First-principles data

Q: What does DFT (LDA) give for alpha-caesium chloride [Pm-3m, no. 221]?
A: The average volume per atom is 31.3 Å³ per atom.
When CsCl (Pm-3m) is measured, the volume is 34.84 Å³/atom (diffraction).

Task: estimate the HSEsol result for Re2P [Pnma, no. 62].
Answer: E_form -0.44 eV atom⁻¹

Q: What does PBE+D3 give for tiemannite (mercury(II) selenide)?
A: The longitudinal elastic wave velocity is 2.87 km s⁻¹, the S-wave velocity V_S is 1.26 km s⁻¹ and the Debye temperature is 134 K.
In the lab, it shows a Debye temperature of 151 K (zincblende, from elastic constants, low-temperature limit).

Task: estimate the r2SCAN-L result for orthorhombic silicon(IV) sulfide.
Answer: E_form -0.70 eV atom⁻¹
Experiment gives it a formation enthalpy of -250.6 kJ/mol (298 K).

Task: estimate the DFT-r2SCAN result for MgTa2O6 [P42/mnm].
Answer: ε(0) 31.3
In the lab, it shows a static permittivity of 28 (ceramic, 298 K).

Q: What does PBE+D3 give for strontium tetraborate (SrB4O7) [Pmn2_1, no. 31]?
A: The E_form is -2.67 eV atom⁻¹.
Experiment gives SrB4O7 (Pmn21) a formation enthalpy of -3332.6 kJ/mol (orthorhombic, 298 K).

Q: What does vdW-DF-cx give for NaYTe4O10 [P4_2/nbc, no. 133]?
A: The E_form is -1.64 eV atom⁻¹.

Q: What does PBE+D3 give for BaGd2ZnO5 [Pnma, no. 62]?
A: The a-axis length is 12.457 angstrom, the b is 5.762 angstrom and the length of lattice vector c is 7.147 angstrom.
Experimentally, it has a = 12.494, b = 5.774, c = 7.157 Å (diffraction, on the paper's own axes).

Q: What does BEEF-vdW give for hydroxyl topaz (Al2SiO4(OH)2) [Pnma, no. 62]?
A: The C33 is 264 GPa, the C44 is 100 GPa and the C66 is 90.8 GPa.

Q: What does DFT-HSE06 give for CsSmGeSe4 [P2_12_12_1, no. 19]?
A: The average volume per atom is 32.6 Å³ per atom.
Measurements on it find a volume of 31.04 Å³/atom (298 K, diffraction).

Q: What does r2SCAN-L give for KSb [P21/c]?
A: The E_form is -0.56 eV atom⁻¹.
Measurements on KSb (P21/c) find a formation enthalpy of -82.42 kJ/mol, or -0.4271 eV/atom (298.15 K, National Bureau of Standards selected value).

Task: estimate the vdW-DF3-opt2 result for Lu5In3 [P6_3/mcm, no. 193].
Answer: E_form -0.34 eV atom⁻¹

Q: What does AM05 give for type-II clathrate Na3Si17?
A: The average volume per atom is 19.8 Å³ per atom.

Q: What does r2SCAN+rVV10 give for trichromium dicarbide (Cr3C2) [Pnma, no. 62]?
A: The bulk modulus K is 242 GPa.
Experiment gives it a bulk modulus of 319 GPa (polycrystal, ultrasonic interferometry).

Q: What does DFT-PBEsol give for rocksalt indium(II) telluride?
A: The a-axis length is 6.160 angstrom.
When it is measured, a = 6.18 Å (cubic rocksalt, 300 K, powder X-ray diffraction).

Task: estimate the MS2 result for orthorhombic CaZrO3 [Pnma].
Answer: E_form -3.41 eV atom⁻¹
When it is measured, the formation enthalpy is -1767 kJ/mol (298 K, Kubaschewski's thermochemical tables).

Q: What does PET-OMat, Reuss's bound at 300 K, on a structure that the potential relaxed and DFT didn't give for Mg10Si3O14(OH)4 [Pnn2, no. 34]?
A: The bulk modulus K is 128 GPa.
Experiment gives Mg10Si3O14(OH)4 (superhydrous phase B, Pnnm) a bulk modulus of 142.6 GPa (300 K, pressure derivative 5.8, quartz pressure standard, diamond anvil cell compression).

Task: estimate the vdW-DF3-opt2 result for NiO [Fm-3m] (remark: without LO-TO splitting).
Answer: maximum zone-center phonon frequency (no LO-TO splitting) 356 cm-1
In experiments on it, the highest zone-centre phonon is 399 cm⁻¹ (at room temperature, by infrared reflectivity, on a single crystal).

Q: What does DFT-r2SCAN give for ErCl3 [C2/m] (remark: 4f levels left out)?
A: The calculated E_gap is 5.51 eV.

Q: What does LAK give for NaIn(TeO3)2 [Pbca, no. 61]?
A: The E_form is -1.55 eV atom⁻¹.

Task: estimate the r2SCANh result for Cu2MnAl Heusler alloy [Fm-3m].
Answer: a-axis length 5.923 angstrom
Measurements on it find a = 5.949 Å (L21, 298 K).

Q: What does B3LYP give for cubic Hf3N4 [I-43d]?
A: The polycrystalline shear modulus G is 69.9 GPa, the aggregate Young's modulus is 183 GPa, the polycrystalline Poisson's ratio ν is 0.310, the C11 is 292 GPa, the C12 is 95.6 GPa and the C13 is 95.6 GPa.

Task: estimate the vdW-DF2 result for olivine lithium iron(II) phosphate.
Answer: average volume per atom 11.0 Å³ per atom
Experiment gives it a volume of 10.41 Å³/atom (diffraction).

Task: estimate the revTPSS result for Rb4Ge(P2S6)2 [C2/c, no. 15].
Answer: average volume per atom 29.8 Å³ per atom
As measured, it has a volume of 27.35 Å³/atom (293 K, diffraction).